Computed values

Task: estimate the PET-OMAD-S (machine-learned potential) result for tin silicide (SnSi₃) (P-4m2, No. 115).
Answer: bulk modulus 71 GPa

Task: estimate the PET-OMat-S (machine-learned potential) result for InAl2PAs2 (I-4m2) (+0.75% biaxial strain in the (001) plane).
Answer: energy relative to the unstrained cell 0.799 meV/atom and mean in-plane stress, positive in tension 0.693 GPa

Q: What does LDA give for potassium sodium sulfide (K₃Na₅S₄) (P-43m, No. 215)?
A: The formation energy is -1.1 eV per atom.

Q: What does PBEsol give for gallium aluminum phosphide (GaAlP₂) (P-4m2, No. 115) (+1.2% (110) biaxial strain) (remark: doubtful)?
A: The mean in-plane stress, positive in tension is 1.357 GPa.

Q: What does PBE give for alpha-Ti?
A: The volume is 17 Å³ per atom.
Experiment gives it a volume of 17.66 Å³/atom (diffraction).

Task: estimate the MACE-MPA-0 (machine-learned potential) result for lanthanum yttrium copper oxide (LaYCu₂O₄) (P2/m, No. 10).
Answer: volume 17 Å³ per atom

Q: What does r2SCAN give for L12 Al₃Sc (Pm-3m, No. 221) (-3% (110) biaxial strain)?
A: The volume is 16 Å³ per atom.

Q: What does revTPSS give for cubic Rb₂Se?
A: The calculated smallest direct gap is 2.445 eV.